First-principles data

* B2NP in Cmm2, orthorhombic, pressure: 1.5 GPa: PET-OMAD-S+D3(BJ) (machine-learned potential) mean atomic volume 11.6 A^3/atom
* La3Fe2AlO9 in Cmmm, orthorhombic: DFT (PBEsol) mean atomic volume 11.0 A^3/atom
* germanium-I: DFT (PBE) mean atomic volume 24.0 A^3/atom; vs expt.: volume 22.63 Å³/atom (298 K, diffraction)
* 10H-zinc(II) sulfide in P63mc, hexagonal, +0.8% equibiaxial strain in (0001): MACE-MPA-0 (machine-learned potential) mean atomic volume 20.4 A^3/atom; vs expt.: unstrained ZnS (10-layer polytype, P63mc): volume 19.76 Å³/atom (diffraction)
* ordered Sb2Se1.5Te1.5 in Pm, monoclinic, -1% uniaxial strain parallel to [100]: PBE+D3(BJ) mean atomic volume 29.2 A^3/atom
* Pb2HfNbO6 in P4/mmm, tetragonal: DFT (PBE) mean atomic volume 13.9 A^3/atom
* Co3NiSi8 in R-3m, rhombohedral, pressure: 20 GPa: PW91 mean atomic volume 11.8 A^3/atom
* FeNi2 in Cmmm, orthorhombic, -0.75% equibiaxial strain in (100): DFT (PBE) mean atomic volume 11.1 A^3/atom
* Lu2GaAlO6 in R3, rhombohedral: DFT (PBEsol) mean atomic volume 10.5 A^3/atom
* hafnium(IV) selenide in P21/c, monoclinic, +1% equibiaxial strain in (100): DFT (PBE) mean atomic volume 24.0 A^3/atom
* TiCrN2 in P4/mmm, tetragonal: DFT-LDA mean atomic volume 8.7 A^3/atom
* CdZn3Te4 in Cm, -0.75% biaxial strain in the (001) plane: RPBE mean atomic volume 31.9 A^3/atom
* Ba2SrTi3O9 in Cm, monoclinic, -0.5% equibiaxial strain in (001): PBE+U (remark: doubtful) mean atomic volume 12.9 A^3/atom
* TaVMoO8 in P1, triclinic: DFT (r2SCAN) mean atomic volume 13.3 A^3/atom
* Cu2Mn2AsSb in P21/m, monoclinic: DFT (PBE) mean atomic volume 16.0 A^3/atom
* Cs2TlBiF6 in Fm-3m, cubic: DFT-LDA mean atomic volume 21.6 A^3/atom; vs expt.: volume 23.01 Å³/atom (diffraction)